First-principles data

Task: estimate the Boltzmann equation in r2SCAN result for sodium indium oxide (NaInO2) (R-3m).
Answer: ratio of coherence conductivity κ_c to total lattice thermal conductivity κ_L at 300 K (BTE with the r2SCAN functional) 1.76 %, anisotropy factor κ_lat(max)/κ_lat(min) at T = 300 K from the BTE with the r2SCAN meta-GGA 2.63, minimum principal component of κ_ph(300 K) from the BTE at the r²SCAN level 5.37 W/m·K, average phonon linewidth-to-frequency ratio at 300 K from the Boltzmann transport equation with r2SCAN 2.36 % and lattice thermal conductivity (κ_xx + κ_yy + κ_zz)/3 at 300 K (r2SCAN, BTE) 11.20 W/m·K

Q: What does Boltzmann equation in r2SCAN give for SrMo2O4(AsO4)2 (P21/c)?
A: The ratio of coherence conductivity κ_c to total lattice thermal conductivity κ_L at 300 K (BTE with the r2SCAN functional) is 24.42 %, the anisotropy factor κ_lat(max)/κ_lat(min) at T = 300 K from the BTE with the r2SCAN meta-GGA is 2.06, the minimum principal component of κ_ph(300 K) from the BTE at the r²SCAN level is 1.13 W/m·K, the average phonon linewidth-to-frequency ratio at 300 K from the Boltzmann transport equation with r2SCAN is 2.62 % and the avg. lattice thermal conductivity (LTC) at 300 K with the r2SCAN meta-GGA is 1.62 W/m·K.

Q: What does Boltzmann equation in r2SCAN+rVV10 give for Be4Te3Se (P-4m2)?
A: The ratio of coherence conductivity κ_c to total lattice thermal conductivity κ_L at 300 K (BTE with the r2SCAN functional) is 0.18 %, the anisotropy factor κ_lat(max)/κ_lat(min) at T = 300 K from the BTE with the r2SCAN meta-GGA is 1.42, the minimum principal component of κ_ph(300 K) from the BTE at the r²SCAN level is 33.13 W/m·K, the average phonon linewidth-to-frequency ratio at 300 K from the Boltzmann transport equation with r2SCAN is 0.31 %, the lattice thermal conductivity (κ_xx + κ_yy + κ_zz)/3 at 300 K (r2SCAN, BTE) is 42.31 W/m·K and the r²SCAN+rVV10 κ_l,avg at T = 300 K and grain size d = 20 nm is 6.41 W/m·K.

Q: What does Boltzmann equation in r2SCAN+rVV10 give for Ge3Te4 (R-3m)?
A: The ratio of coherence conductivity κ_c to total lattice thermal conductivity κ_L at 300 K (BTE with the r2SCAN functional) is 9.00 % and the average phonon linewidth-to-frequency ratio at 300 K from the Boltzmann transport equation with r2SCAN is 2.60 %.

Q: What does Boltzmann equation in r2SCAN give for lithium nitride (LiN) (Immm)?
A: The ratio of coherence conductivity κ_c to total lattice thermal conductivity κ_L at 300 K (BTE with the r2SCAN functional) is 4.00 % and the average phonon linewidth-to-frequency ratio at 300 K from the Boltzmann transport equation with r2SCAN is 2.30 %.

Task: estimate the Boltzmann equation in r2SCAN result for rubidium scandium oxide (RbScO2) (R-3m).
Answer: ratio of coherence conductivity κ_c to total lattice thermal conductivity κ_L at 300 K (BTE with the r2SCAN functional) 2.23 %, anisotropy factor κ_lat(max)/κ_lat(min) at T = 300 K from the BTE with the r2SCAN meta-GGA 1.60, minimum principal component of κ_ph(300 K) from the BTE at the r²SCAN level 6.13 W/m·K, average phonon linewidth-to-frequency ratio at 300 K from the Boltzmann transport equation with r2SCAN 2.55 % and avg. lattice thermal conductivity (LTC) at 300 K with the r2SCAN meta-GGA 8.58 W/m·K

Task: estimate the Boltzmann equation in r2SCAN+rVV10 result for SnGeTe2 (R3m).
Answer: ratio of coherence conductivity κ_c to total lattice thermal conductivity κ_L at 300 K (BTE with the r2SCAN functional) 7.72 %, anisotropy factor κ_lat(max)/κ_lat(min) at T = 300 K from the BTE with the r2SCAN meta-GGA 1.38, minimum principal component of κ_ph(300 K) from the BTE at the r²SCAN level 1.43 W/m·K, average phonon linewidth-to-frequency ratio at 300 K from the Boltzmann transport equation with r2SCAN 2.83 % and lattice thermal conductivity (κ_xx + κ_yy + κ_zz)/3 at 300 K (r2SCAN, BTE) 1.79 W/m·K

Task: estimate the Boltzmann equation in r2SCAN result for SrAlSiN3 (P21).
Answer: ratio of coherence conductivity κ_c to total lattice thermal conductivity κ_L at 300 K (BTE with the r2SCAN functional) 1.60 %, anisotropy factor κ_lat(max)/κ_lat(min) at T = 300 K from the BTE with the r2SCAN meta-GGA 1.16, minimum principal component of κ_ph(300 K) from the BTE at the r²SCAN level 16.60 W/m·K, average phonon linewidth-to-frequency ratio at 300 K from the Boltzmann transport equation with r2SCAN 0.93 % and lattice thermal conductivity (κ_xx + κ_yy + κ_zz)/3 at 300 K (r2SCAN, BTE) 18.32 W/m·K

Q: What does Boltzmann equation in r2SCAN give for PbGeTeO6 (P312)?
A: The ratio of coherence conductivity κ_c to total lattice thermal conductivity κ_L at 300 K (BTE with the r2SCAN functional) is 3.43 %, the anisotropy factor κ_lat(max)/κ_lat(min) at T = 300 K from the BTE with the r2SCAN meta-GGA is 2.84, the minimum principal component of κ_ph(300 K) from the BTE at the r²SCAN level is 2.40 W/m·K, the average phonon linewidth-to-frequency ratio at 300 K from the Boltzmann transport equation with r2SCAN is 1.36 % and the avg. lattice thermal conductivity (LTC) at 300 K with the r2SCAN meta-GGA is 5.33 W/m·K.

Q: What does Boltzmann equation in r2SCAN+rVV10 give for MgHgSeS (P3m1)?
A: The ratio of coherence conductivity κ_c to total lattice thermal conductivity κ_L at 300 K (BTE with the r2SCAN functional) is 3.66 %, the anisotropy factor κ_lat(max)/κ_lat(min) at T = 300 K from the BTE with the r2SCAN meta-GGA is 1.79, the minimum principal component of κ_ph(300 K) from the BTE at the r²SCAN level is 1.32 W/m·K, the average phonon linewidth-to-frequency ratio at 300 K from the Boltzmann transport equation with r2SCAN is 4.90 % and the lattice thermal conductivity (κ_xx + κ_yy + κ_zz)/3 at 300 K (r2SCAN, BTE) is 2.01 W/m·K.

Task: estimate the Boltzmann equation in r2SCAN result for Cu2ZnSiTe2S2 (C2).
Answer: ratio of coherence conductivity κ_c to total lattice thermal conductivity κ_L at 300 K (BTE with the r2SCAN functional) 1.35 %, κ_L,max/κ_L,min (r2SCAN, 300 K) 1.06, smallest principal value of the lattice thermal conductivity tensor at 300 K calculated with the r²SCAN functional 5.58 W/m·K, mean phonon Γ/ω (r2SCAN, 300 K) 2.4 % and lattice thermal conductivity (κ_xx + κ_yy + κ_zz)/3 at 300 K (r2SCAN, BTE) 5.75 W/m·K

Q: What does Boltzmann equation in r2SCAN+D4 give for SiSe (Cmc21)?
A: The ratio of coherence conductivity κ_c to total lattice thermal conductivity κ_L at 300 K (BTE with the r2SCAN functional) is 0.67 %, the lattice thermal conductivity (κ_xx + κ_yy + κ_zz)/3 at 300 K (r2SCAN, BTE) is 10.05 W/m·K, the mean relative phonon linewidth at 300 K (dispersion-corrected r2SCAN) is 1.4 %, the minimum principal component of κ_ph(300 K) from the BTE at the r²SCAN level is 1.14 W/m·K and the κ_L,max/κ_L,min (r2SCAN+vdW, 300 K) is 13.2.

Q: What does Boltzmann equation in r2SCAN+rVV10 give for AuSeO3 (P-1)?
A: The ratio of coherence conductivity κ_c to total lattice thermal conductivity κ_L at 300 K (BTE with the r2SCAN functional) is 4.99 %, the κ_L,max/κ_L,min (r2SCAN+vdW, 300 K) is 3.36, the minimum principal component of κ_ph(300 K) from the BTE at the r²SCAN level is 1.57 W/m·K, the mean relative phonon linewidth at 300 K (dispersion-corrected r2SCAN) is 2.1 % and the lattice thermal conductivity (κ_xx + κ_yy + κ_zz)/3 at 300 K (r2SCAN, BTE) is 3.40 W/m·K.

Q: What does Boltzmann equation in r2SCAN give for LaZn3As3 (Pnma)?
A: The ratio of coherence conductivity κ_c to total lattice thermal conductivity κ_L at 300 K (BTE with the r2SCAN functional) is 12.65 %, the anisotropy factor κ_lat(max)/κ_lat(min) at T = 300 K from the BTE with the r2SCAN meta-GGA is 2.29, the minimum principal component of κ_ph(300 K) from the BTE at the r²SCAN level is 1.21 W/m·K, the average phonon linewidth-to-frequency ratio at 300 K from the Boltzmann transport equation with r2SCAN is 2.73 % and the lattice thermal conductivity (κ_xx + κ_yy + κ_zz)/3 at 300 K (r2SCAN, BTE) is 1.85 W/m·K.

Q: What does Boltzmann equation in r2SCAN give for hexagonal La2O2S (P-3m1)?
A: The ratio of coherence conductivity κ_c to total lattice thermal conductivity κ_L at 300 K (BTE with the r2SCAN functional) is 1.21 %, the anisotropy factor κ_lat(max)/κ_lat(min) at T = 300 K from the BTE with the r2SCAN meta-GGA is 1.36, the minimum principal component of κ_ph(300 K) from the BTE at the r²SCAN level is 8.61 W/m·K, the average phonon linewidth-to-frequency ratio at 300 K from the Boltzmann transport equation with r2SCAN is 1.70 % and the lattice thermal conductivity (κ_xx + κ_yy + κ_zz)/3 at 300 K (r2SCAN, BTE) is 10.66 W/m·K.
Experiment gives it a thermal conductivity of 0.05 W/(cm K) (hexagonal, single crystal).

Task: estimate the Boltzmann equation in r2SCAN result for γ-Y2Si2O7 (P21/c).
Answer: ratio of coherence conductivity κ_c to total lattice thermal conductivity κ_L at 300 K (BTE with the r2SCAN functional) 6.47 %, anisotropy factor κ_lat(max)/κ_lat(min) at T = 300 K from the BTE with the r2SCAN meta-GGA 1.23, minimum principal component of κ_ph(300 K) from the BTE at the r²SCAN level 5.33 W/m·K, mean phonon Γ/ω (r2SCAN, 300 K) 1.8 % and avg. lattice thermal conductivity (LTC) at 300 K with the r2SCAN meta-GGA 5.87 W/m·K
In the lab, Y2Si2O7 (C2/m) shows a thermal conductivity of 5.4 W/(m K) (295 K).